Simulation summary

GGA-PBE run on Mg2Zn3O5 in C2/m, (100) surface, 10.2 Å film finished: surface energy = 1.0 J m-2
PET-OMat-S (machine-learned potential) run on GeSi3C3Sn in Cm, No. 8, neutral Ge vacancy (V_Ge), 32-atom simulation cell, with respect to the elemental phases finished: E_form = 1.7 eV
SevenNet-l3i5 (machine-learned potential) run on HfZrGeSiO8 in I-4, No. 82 finished: polycrystalline shear modulus in the Voigt-Reuss-Hill approximation = 84.90 GPa, Hill Young's modulus EH = 225.5 GPa, C11 = 371.8 GPa, C12 = 182.6 GPa, C13 = 144.1 GPa, C33 = 302.8 GPa
PET-OMat-S (machine-learned potential) run on Mg2CuAg3 in R-3m, No. 166 (remark: doubtful: the cell and its end members may not have kept one structure) finished: energy of mixing ΔE_mix (reference states: MgCu2 and MgAg2, both in space group Fd-3m) = 15.95 meV atom⁻¹
r2SCAN meta-GGA run on Ti3CrN4 in C2/m finished: D(E) averaged from about 0.2 eV below to about 0.2 eV above EF = 0.433 states/eV per atom, DOS spin polarization near EF = 0.08 %, maximum site-projected spin moment = 1.981 μ_B
GGA-PBE run on ZnAl2O4 spinel in Fd-3m, No. 227, neutral Zn vacancy (V_Zn), 28-atom simulation cell, with respect to the elemental phases (remark: doubtful: it includes the strain energy of another functional's geometry) finished: E_form = 6.2 eV
r²SCAN+D4 run on In2SeS in P-3m1, No. 164, freestanding sheet, layer count 2 finished: E_vac − E_CBM = 4.6 eV
GGA-PBEsol run on GaAl2Bi3(010) slab in Imm2, No. 44, t_film = 20.2 Å finished: E_vac − E_CBM = 4.2 eV
GGA-PBEsol run on Ag3Al4(100) slab in C2/m, No. 12, t_film = 17.2 Å finished: average nearest-neighbor distance = 2.702 angstrom, film thickness (nucleus to nucleus) = 16.02 angstrom, shortest interatomic distance d_min = 2.649 angstrom
GGA-PBEsol run on Hf3GeSi4O16 in P1 finished: density = 3.892 g/cm^3, average nearest-neighbor distance = 1.698 angstrom, lattice constant a = 7.352 angstrom, b lattice parameter = 7.446 angstrom, c lattice constant = 7.696 angstrom, average distance from Hf to its 4 nearest neighbors = 1.966 angstrom
MACE-MPA-0+D3(BJ) (machine-learned potential) run on Bi2Sb2Se3Te3 in Pm, No. 6 finished: cell volume per atom = 30 A^3/atom
PBE0 run on LuNaSSe in I41md, No. 109, neutral antisite S on the Se sublattice (S_Se), supercell size: 32 atoms finished: computed widest DOS gap near the Fermi level EF = 3.568 eV, computed energy gap between occupied and unoccupied states = 3.568 eV
GGA-PBE run on Ti3Pd5(110) slab in P4/mmm, No. 123, t_film = 4.7 Å finished: average nearest-neighbor distance = 2.549 angstrom, film thickness (nucleus to nucleus) = 2.335 angstrom, shortest interatomic distance d_min = 2.527 angstrom
GGA-PBE run on KNi2Se2 in I4/mmm finished: D(E) averaged from about 0.4 eV below to about 0.4 eV above EF = 1.045 states/eV per atom
DFT-LDA run on C15 LaRu2 in Fd-3m, No. 227, neutral La vacancy (V_La), 24-atom supercell, Ru-rich conditions finished: E_form = 3.8 eV
HSE06@PBE run on MgZnI4 in P2/m, No. 10 finished: computed minimum direct band gap = 3.288 eV
GGA-PBE run on BaScGeSi in Amm2, (010) surface, 8.5 Å film finished: average nearest-neighbor distance = 2.753 angstrom, film thickness (nucleus to nucleus) = 6.928 angstrom, shortest interatomic distance d_min = 2.422 angstrom
r²SCANh run on Hg2ZnTe3 in C2, neutral O interstitial, 24-atom cell finished: computed widest DOS gap near the Fermi level EF = 1.277 eV, computed energy gap between occupied and unoccupied states = 1.277 eV
GGA-PBE run on cubic spinel CdIn2O4 finished: cell volume per atom = 15 A^3/atom [observed: volume 13.75 Å³/atom (diffraction)]
GGA-PBE run on Ag2VAlO4 in P-3m1, No. 164, neutral Ag vacancy (Vac_Ag), supercell size: 32 atoms finished: D(E) averaged from about 0.4 eV below to about 0.4 eV above EF = 0.250 states/eV per atom, DOS spin polarization near EF = 89.94 %, cell spin magnetic moment = 6.996 μ_B, maximum site-projected spin moment = 1.565 μ_B
PBEsol+D3(BJ) run on vulcanite (CuTe) in Pmmn, sheet, 2 layers finished: D(E) averaged from about 0.2 eV below to about 0.2 eV above EF = 0.343 states/eV per atom
GGA-PBEsol run on PtPd3Ni2Si3 in Amm2, (010) surface, 15.9 Å film finished: workfunction = 4.8 eV
GGA-PBE run on HfTiGa4 in I-4m2 finished: lattice constant a = 4.016 angstrom, c lattice constant = 25.08 angstrom
GGA-PBEsol run on MoP2(100) slab in C2/m, No. 12, t_film = 14.7 Å finished: surface energy = 1.7 J m-2